Ni3P2 [No. 115], +3% uniaxial strain along [100] by PBEsol+DMFT → highest long-lived on-site d-electron moment in the paramagnetic (PM) phase 0.073 Bohr magnetons, maximum short-time (τ = 0) d-shell moment 1.022 Bohr magnetons, effective mass enhancement 1.220
Cr7Ga3 [No. 12], +1.5% uniaxial strain along [010] by DFT (PBEsol) (remark: doubtful) → calculated energy band gap 0.0 eV
In5GaAs2Sb4 [No. 8], +1% biaxial strain in the (010) plane by r2SCAN meta-GGA → cell length a 19.65 Å, unit-cell edge length b 4.463 Å, cell length c 9.073 Å, D_calc 5.492 g/cm3, mean distance to the closest neighbouring atom 2.689 Å, smallest first-neighbour distance of arsenic 2.510 Å
RbCd4P2Sb [No. 166] by PET-OMat-S (machine-learned potential) → Voigt–Reuss–Hill shear modulus 16.79 GPa, E_VRH 43.05 GPa, elastic constant C11 70.09 GPa, elastic constant C12 26.31 GPa, elastic constant C13 18.49 GPa, elastic constant C33 41.99 GPa
ordered YTe0.5S0.5 [No. 166] by DFT-LDA → calculated energy band gap 0.0 eV
cubic gallium nitride, -1.6% uniaxial strain along [110] by HSE06 hybrid DFT → D_calc 6.167 g/cm3, mean distance to the closest neighbouring atom 1.938 Å, smallest first-neighbour distance of nitrogen 1.938 Å, maximum first-shell bond length around nitrogen 1.946 Å, mean transverse normal strain 0.387 % [lab value: unstrained GaN (zincblende, F-43m): density 6.095 g/cm³]
TaNi2 [No. 227] by r2SCAN+rVV10 → mean atomic volume 12 Å³/atom [lab value: TaNi2 (I4/mmm): volume 13.11 Å³/atom (diffraction)]
BaCa5O6 [No. 12], on the lattice of BaSr5O6 by HSE06 hybrid DFT → CBM effective mass 0.36 m₀
UPd5Al2 [No. 139], +1.5% biaxial strain in the (110) plane by DFT (PBEsol) → magnetic moment per atom 0.3 Bohr magnetons per atom
Ta2MnNi [No. 123] by PET-OMat-S (machine-learned potential) (remark: without LO-TO splitting) → maximum zone-center phonon frequency (no LO-TO splitting) 238 cm⁻¹
HgSbAs [No. 156] by optB88-vdW (remark: doubtful: it includes the strain energy of another functional's geometry) → total-energy difference E − E_R3m -77.76 meV per atom
CaSnC2O6 [R-3], +3% biaxial strain in the (0001) plane by HSE06 hybrid DFT → cell length a 5.263 Å, cell length c 16.94 Å, D_calc 3.418 g/cm3, mean distance to the closest neighbouring atom 1.526 Å, smallest first-neighbour distance of oxygen 1.288 Å, maximum first-shell bond length around oxygen 1.288 Å